DFT results

HfZr2CN2 (space group #71)
functional: DFT-PBEsol
volume: 12 Å³ per atom

Pb2TiHfO6 (space group #25), -1% biaxial strain in the (001) plane
functional: PET-OMat-S (machine-learned potential)
volume: 14 Å³ per atom

Pb3STe2 (space group P-3m1)
functional: WC
volume: 31 Å³ per atom

YScAlN3 (space group P3m1)
functional: MACE-MPA-0 (machine-learned potential)
volume: 12 Å³ per atom

Mn2Co2N (space group #123), +1% biaxial strain in the (110) plane
functional: DFT-PBEsol
volume: 10 Å³ per atom

zinc-blende NbN
functional: DFT-PBEsol
volume: 13 Å³ per atom
lab value: NbN (Fm-3m): volume 10.47 Å³/atom (diffraction)

Sc2InGaO6 (space group R3), -2.4% biaxial strain in the (0001) plane
functional: SevenNet-l3i5 (machine-learned potential)
volume: 12 Å³ per atom

Mg2Pb (space group Fm-3m), at 4 GPa
functional: EAM (force field)
volume: 28 Å³ per atom
lab value: Mg2Pb (Fm-3m) at ambient pressure: volume 26.38 Å³/atom (293 K, diffraction)

Re3Fe3Pt2 (space group #38), -4.5% uniaxial strain along [001]
functional: DFT-PBEsol
volume: 13 Å³ per atom

GaAl6As5Sb2 (space group #160), +0.8% biaxial strain in the (0001) plane
functional: DFT-PBEsol
volume: 25 Å³ per atom

Al2S3 (space group #167), -3% biaxial strain in the (0001) plane
functional: DFT-PBE
volume: 17 Å³ per atom

CdBiO2Cl (space group #63)
functional: DFT (LDA)
volume: 17 Å³ per atom
lab value: CdBiO2Cl (P21/m): volume 18.65 Å³/atom (293 K, diffraction)

W4BTe (space group I-4m2)
functional: DFT-PBE
volume: 17 Å³ per atom

PtTi2 (space group #225)
functional: SCAN
volume: 19 Å³ per atom

Sc2InAl3N6 (space group #8), -3% biaxial strain in the (001) plane
functional: DFT-PBEsol
volume: 10 Å³ per atom

AlB4N5 (space group #160), +1% biaxial strain in the (10-10) plane
functional: DFT-PBEsol
volume: 7 Å³ per atom

tetragonal Mo2N
functional: DFT-PBEsol
volume: 12 Å³ per atom
lab value: volume 11.76 Å³/atom (diffraction)

Hf5NbCN5 (space group #156)
functional: DFT-PBE
volume: 12 Å³ per atom

SnSe2 (space group #72), +0.5% uniaxial strain along [100]
functional: r2SCAN+D3(BJ)
volume: 33 Å³ per atom
lab value: unstrained SnSe2 (P-3m1): volume 25.64 Å³/atom (diffraction)

InB5N6 (space group #38)
functional: PBE+D3(BJ)
volume: 10 Å³ per atom

Au2PdInSn4 (space group #10), +0.75% biaxial strain in the (001) plane
functional: DFT-PBEsol
volume: 23 Å³ per atom

TlGaPAs (space group #25)
functional: MACE-MPA-0 (machine-learned potential)
volume: 26 Å³ per atom

PbSnSSe (space group #160), -2% biaxial strain in the (0001) plane
functional: DFT-PBEsol
volume: 25 Å³ per atom

Sr2CoB2O6 (space group #14)
functional: PBE+U
volume: 13 Å³ per atom